{"compound": "zincblende SZn", "method": "r2SCAN+D3(BJ)", "relative energy E_rel vs. the P63mc (form 1) polymorph [meV atom⁻¹]": -1.45}
{"compound": "Fe", "space_group": "I4/mmm", "system": "+2% biaxial strain in the (001) plane", "method": "DFT (PBE)", "cell parameter a [angstrom]": 2.467, "cell length c [angstrom]": 3.623, "mass per unit volume [g/cm³]": 8.410, "average nearest-neighbour interatomic distance [angstrom]": 2.467, "minimum distance from Fe to its nearest neighbors [angstrom]": 2.467, "first-shell Fe bond distance (max.) [angstrom]": 2.515, "experiment": "unstrained Fe (cubic): density = 7.87 g/cm³"}
{"compound": "YGaAlN3", "space_group": "Cm", "method": "GW (G0W0 from PBE)", "theoretical minimum direct band gap [eV]": 3.563}
{"compound": "MoN2Zr", "space_group": "P-3m1", "system": "on the lattice of TiMoN2", "method": "DFT (PBEsol)", "average nearest-neighbour interatomic distance [angstrom]": 2.119, "mean distance d_avg of the 6 nearest atoms from the Zr site [angstrom]": 2.189}
{"compound": "Hf3Ti2N5", "space_group": "R-3m", "method": "SevenNet-0 (machine-learned potential)", "atomic volume [Å³ per atom]": 11}
{"compound": "NbP", "space_group": "I41md", "system": "-3% biaxial strain in the (001) plane", "method": "HSEsol", "theoretical electronic band gap [eV]": 0.0, "experiment": "unstrained NbP (non-centrosymmetric tetragonal, I41md): band gap = 0 eV (metallic, no gap)"}
{"compound": "GaInNSb", "space_group": "P3m1", "method": "PBE+D4", "E_form [eV atom⁻¹]": 0.1}
{"compound": "ReS4Tl", "space_group": "I41/amd", "method": "HSE06@PBE", "theoretical electronic band gap [eV]": 1.5}
{"compound": "ordered Ta0.5Nb0.5P", "space_group": "C2", "system": "+0.5% biaxial strain in the (010) plane", "method": "DFT (PBE)", "first-shell Nb bond distance (max.) [angstrom]": 2.556, "strain component in the direction normal to (010) [%]": -0.449}
{"compound": "AgAuCl3Cs", "space_group": "Ama2", "system": "+1.2% biaxial strain in the (001) plane", "method": "MACE-MPA-0 (machine-learned potential)", "atomic volume [Å³ per atom]": 36}
{"compound": "Al5Mo", "space_group": "R-3c", "method": "DFT (PBEsol)", "density of states within about 0.4 eV of the Fermi energy [states/eV per atom]": 0.249}
{"compound": "beta-tin Si", "space_group": "I41/amd", "system": "-1.2% uniaxial strain along [110]", "method": "GFN1-xTB (tight binding)", "density of states within about 0.2 eV of the Fermi energy [states/eV per atom]": 0.522, "average Fermi velocity [10⁵ m/s]": 8.138, "energy difference ΔE with respect to the unstrained lattice [meV atom⁻¹]": 1.342, "uniaxial stress (tension positive) [GPa]": -1.945}
{"compound": "RbNiZn3F9", "space_group": "P-6c2", "method": "PBE+U", "magnetization M [μB/atom]": 0.1}
{"compound": "AlAsO4", "space_group": "P3121", "system": "+2% biaxial strain in the (0001) plane", "method": "DFT (PBE)", "atomic volume [Å³ per atom]": 15, "experiment": "unstrained AlAsO4 (P3121): volume = 13.63 Å³/atom (293 K, diffraction)"}
{"compound": "LaAgSTe", "space_group": "P21/c", "system": "-0.8% biaxial strain in the (010) plane", "method": "DFT-LDA", "atomic volume [Å³ per atom]": 24}
{"compound": "LaYSc2O6", "space_group": "I-42m", "system": "+1.5% biaxial strain in the (110) plane, other dimensions held", "method": "DFT (PBEsol)", "energy difference ΔE with respect to the unstrained lattice [meV atom⁻¹]": 7.266, "⟨σ_∥⟩ (tension positive) [GPa]": 6.306}
{"compound": "NbS2Se2Sn", "space_group": "P3m1", "method": "DFT-LDA", "density of states within about 0.2 eV of the Fermi energy [states/eV per atom]": 0.545}
{"compound": "2H-GaSb", "system": "+0.5% biaxial strain in the (0001) plane", "method": "DFT (PBEsol)", "energy difference ΔE with respect to the unstrained lattice [meV atom⁻¹]": 0.465, "⟨σ_∥⟩ (tension positive) [GPa]": 0.589}
{"compound": "C3GeSn4", "space_group": "Amm2", "method": "DFT (PBE)", "atomic volume [Å³ per atom]": 20}
{"compound": "In3AlN4", "space_group": "Cmmm", "method": "r2SCANh", "theoretical minimum direct band gap [eV]": 1.374}
{"compound": "W3MoO12", "space_group": "Pmm2", "system": "+0.75% biaxial strain in the (001) plane", "method": "DFT (PBE)", "remark": "doubtful", "m_h* (harmonic average over directions) [m₀]": 1.728}
{"compound": "Fe3GaO6", "space_group": "R3", "method": "PBE+U", "remark": "doubtful", "electron band mass [m₀]": 3.48}
{"compound": "CoNiSi2Bi2", "space_group": "R3m", "method": "DFT-LDA", "atomic volume [Å³ per atom]": 18}
{"compound": "ordered Hf0.5Ti0.5O2", "space_group": "P-4m2", "system": "on the lattice of HfZrO4", "method": "GW (G0W0 from PBE)", "theoretical electronic band gap [eV]": 3.4, "experiment": "Hf0.5Ti0.5O2 (orthorhombic, Pbcn): optical gap = 3.42 eV (nanostructure, nanocrystalline sputtered film, allowed indirect transition, optical transmission)"}
{"compound": "BCoNi", "space_group": "Fmmm", "system": "at 4 GPa", "method": "DFT (PBEsol)", "cell parameter a [angstrom]": 4.130, "lattice parameter b [angstrom]": 6.909, "cell length c [angstrom]": 6.957, "mass per unit volume [g/cm³]": 8.596, "average nearest-neighbour interatomic distance [angstrom]": 2.088, "minimum distance from B to its nearest neighbors [angstrom]": 2.065}
{"compound": "K3Br2I", "space_group": "I4/mmm", "method": "DFT (PBE)", "remark": "doubtful: it includes the strain energy of another functional's geometry", "E_form [eV atom⁻¹]": -1.7}
{"compound": "Bi2O2S", "space_group": "R3m", "method": "rev-vdW-DF2", "E_form [eV atom⁻¹]": -0.9}
{"compound": "Hf5N6Nb", "space_group": "P-3m1", "method": "DFT (PBEsol)", "density of states within about 0.4 eV of the Fermi energy [states/eV per atom]": 0.318}
{"compound": "Pb2SSe", "space_group": "R-3m", "system": "-0.5% uniaxial strain along [1-100]", "method": "DFT-LDA", "energy difference ΔE with respect to the unstrained lattice [meV atom⁻¹]": 0.148, "uniaxial stress (tension positive) [GPa]": -0.307}
{"compound": "CePtSn", "space_group": "Pnma", "method": "DFT (PBE)", "magnetization M [μB/atom]": 0.1}
{"compound": "Pb2RuNbO6", "space_group": "P4/mmm", "method": "DFT (PBEsol)", "remark": "doubtful: it includes the strain energy of another functional's geometry", "E_form [eV atom⁻¹]": -1.6}
{"compound": "AlAs3Ga2", "space_group": "P3m1", "method": "rSCAN", "remark": "doubtful: it includes the strain energy of another functional's geometry", "E_form [eV atom⁻¹]": -0.5}